Calculated properties

Formula, Symmetry, System, Functional, Remark, Result, expt.
wurtzite InAs, P63mc, "S substituting for As, under -2% of biaxial strain in the (0001) plane, 1 in 18", DFT-PBEsol, -, a-axis length 4.213 Å; length of lattice vector c 7.130 Å; average distance from the dopant site to its 4 nearest neighbors 2.623 Å; change in average atomic volume -0.329 %, -
half-Heusler YNiSb, -, -, DFT-r2SCAN, -, a-axis length 6.333 Å, a = 6.312 Å (diffraction)
Sc2GaN3, "Immm, #71", "(0 1 0) slab, 8.9 Å film", DFT-PBEsol, -, average nearest-neighbor distance 2.150 Å; vertical distance between the film's topmost and bottommost nuclei 6.734 Å; shortest nearest-neighbor distance 2.122 Å, -
PbSn4Se5, I4/mmm, "(100) surface, 4.3 Å film", DFT-r2SCAN, -, VBM depth below vacuum 4.99 eV, -
β-Si3N4, P63/m, "(0001) surface, 7.3 Å film", PBE0@PBE, -, calculated band gap 4.09 eV, bulk Si3N4 (amorphous): band gap = 5.0 eV (298 K)
Al3InGa2P3As3, "Cm, #8", "Sn on the P site (site 1 of 2), 1 in 9", DFT-PBE, doubtful: it includes the strain energy of another functional's geometry, ΔE_sub 2.21 eV, -
NbN, I41md, -, MACE-MPA-0+D3(BJ) (machine-learned potential), -, V/N 10.8 A^3/atom, NbN (Fm-3m): volume = 10.52 Å³/atom (diffraction)
yttrium nitride, "Fm-3m, #225", "(0 0 1) slab, 14.5 Å film", SevenNet-0 (machine-learned potential), -, surface energy per unit area 0.88 J/m2, -
ordered SnS1.5Se0.5, "P2/m, #10", "Bi on the Se site, 1 in 4", MACE-MPA-0 (machine-learned potential), doubtful: it includes the strain energy of another functional's geometry, ΔE_sub 1.53 eV, -
zinc metasilicate, "Ibam, #72", -, DFT (LDA), -, calculated widest band gap in the vicinity of the Fermi level 3.363 eV; calculated electronic gap between occupied and empty levels 3.363 eV, -
CrVSe2Te2, "P-6m2, #187", "neutral vanadium monovacancy, 24-atom cell", DFT (LDA), doubtful, density of states within about 0.4 eV of the Fermi energy 0.583 states/eV per atom, -
ordered Zr0.5Ti0.5O2, "I-4m2, #119", "Si on the Ti site, 1 in 5", DFT-PBE, -, a-axis length 3.888 Å; length of lattice vector c 10.14 Å; average distance from the dopant site to its 6 nearest neighbors 1.845 Å; change in average atomic volume -2.234 %, -
Y3Ru, "Pnma, #62", "(0 1 0) slab, 4.5 Å film", DFT-PBEsol, -, surface energy per unit area 0.99 J/m2, -
AlF3, Pm-3m, "neutral Al vacancy, 32-atom cell, Al-rich", DFT (LDA), doubtful: it includes the strain energy of another functional's geometry, formation energy 18.63 eV, -
2H delafossite copper aluminum oxide, -, "(11-20) slab, 7.1 Å film", DFT-PBEsol, -, surface energy per unit area 1.49 J/m2, -
germanium dioxide, "C2/m, #12", "vanadium on the Ge site (5-fold site), 1 in 12", DFT-PBE, -, ΔE_sub -2.75 eV, -
Al2B4P5N, "C222, #21", -, DFT-r2SCAN, -, E_f -0.20 eV per atom, -
Ti4TaNb2Al9, Pmmm, "neutral Ta-on-Nb antisite (site 1 of 2), 32-atom cell", DFT (LDA), -, "avg. 1NN radial relaxation around the defect (+ outward, − inward) -0.004 Å; largest host-atom relaxation distance 0.011 Å", -
SrPd2Ge2, "I4/mmm, #139", "Au on the Pd site, 1 in 10", DFT-r2SCAN, -, ΔE_sub 0.56 eV, -
ordered In0.5Ga0.5P0.5As0.5, "R3m, #160", "(11-20) slab, 4.1 Å film", DFT-PBE, -, calculated band gap 1.73 eV, -
Pb2SnSe3, "P-3m1, #164", "Bi on the Sn site, 1 in 4", DFT (LDA), doubtful: it includes the strain energy of another functional's geometry, ΔE_sub 0.60 eV, -
scheelite-type zirconium germanate, -, "(0 0 1) slab, 7.9 Å film", DFT-PBEsol, -, average nearest-neighbor distance 1.835 Å; vertical distance between the film's topmost and bottommost nuclei 7.047 Å; shortest nearest-neighbor distance 1.782 Å, -
Pb6S5Se, "C2/m, #12", -, MACE-MPA-0 (machine-learned potential), -, V/N 27.8 A^3/atom, -
ScTe2Sb3Se, "R3m, #160", "(11-20) slab, 10.4 Å film", DFT-PBE, -, average nearest-neighbor distance 2.784 Å; vertical distance between the film's topmost and bottommost nuclei 10.82 Å; shortest nearest-neighbor distance 2.574 Å, -
LaMg4Si3, "P4/mmm, #123", "Sb on the Si site (8-fold site), 1 in 12", DFT-PBEsol, -, ΔE_sub -0.02 eV, -
TaNbWS6, Cm, -, optB88-vdW, doubtful: it includes the strain energy of another functional's geometry, E_f -1.15 eV per atom, -
rock-salt scandium monosulfide, -, "(1 1 0) slab, 7.3 Å film", r²SCAN+rVV10, doubtful: it includes the strain energy of another functional's geometry, surface energy per unit area 1.29 J/m2, -
ordered Cd0.8Zn0.2Se0.8S0.2, "Cm, #8", -, Stillinger-Weber (force field), -, GH 32.92 GPa; VRH-averaged elastic modulus E 83.30 GPa; largest normal-mode wavenumber at the simulation cell's Brillouin-zone center 411.4 cm⁻¹; energy relative to the composition-weighted average of Cd4ZnS5 and Cd4ZnSe5 in their Cm forms 3.203 meV/atom; Poisson's ratio (Hill) 0.265; longitudinal wave velocity of the polycrystalline aggregate 4.324 km/s, -
Li6TaNb2O6, P-31m, -, SevenNet-0 (machine-learned potential), -, GH 77.76 GPa; VRH-averaged elastic modulus E 202.7 GPa; largest normal-mode wavenumber at the simulation cell's Brillouin-zone center 681.1 cm⁻¹, -
NaSi2N3, "Cmc2_1, #36", "(1 1 0) slab, 14.3 Å film", HSE06@PBE, -, CBM depth below vacuum 1.02 eV, -
ScYN2, -, "(11-20) film, about 8 Å thick", DFT-HSE06, -, calculated Eg^dir 1.901 eV, -
cobalt disilicide, -, "film, in (111) orientation,, about 12 Å thick, with Ti for the outermost Si", PW91, -, workfunction 3.05 eV, -